Calculated properties

crystal  symmetry  case  experiment  functional  remark  average volume per atom [Å^3/atom]
tetragonal CoNi5Al2  No. 139  -  -  r²SCAN  -  11.1
orthorhombic TiVRhPt  No. 47  -  -  r²SCAN  -  14.3
cubic Mg6PbO8  No. 225  -  -  r²SCAN  -  10.7
rhombohedral LuZnPO  No. 166  -1.6% [1-100] uniaxial strain  -  MACE-MPA-0 (machine-learned potential)  -  15.9
orthorhombic WNi2  No. 71  biaxially strained by +1% in the (001) plane  -  HSE  -  12.2
trigonal In2PBi  No. 156  -  -  r2SCAN+SOC  -  31.8
tetragonal Cu3AgCl4  No. 121  biaxially strained by -1.6% in the (001) plane  -  HSEsol  -  20.5
SnTe  Pnma  -2% biaxial strain in the (100) plane  unstrained SnTe (Fm-3m): volume 31.55 Å³/atom (diffraction)  r2SCAN+rVV10  -  31.2
tetragonal BaAgGa6  No. 123  -  -  GGA-PBEsol  -  20.5
tetragonal Mo5Ru  No. 123  -  -  r2SCAN+SOC  -  15.4
orthorhombic HfZr2Co3Zn3In3  No. 44  -  -  optB88-vdW  -  16.3
triclinic Al2Ga2PAs2Sb  No. 1  -  -  HSE  -  23.7
trigonal Cu2Al3  No. 164  -  -  TM  -  14.3
Co5Si  Amm2  -  -  HISS  doubtful: the cell isn't fully relaxed  12.5
rock-salt ZrC  Fm-3m  +2% uniaxial strain along [111]  unstrained ZrC (Fm-3m): volume 12.98 Å³/atom (298 K, diffraction)  HSEsol  -  12.9
monoclinic MnNi2  No. 12  -  -  GGA-PBEsol  not the ground state  11.0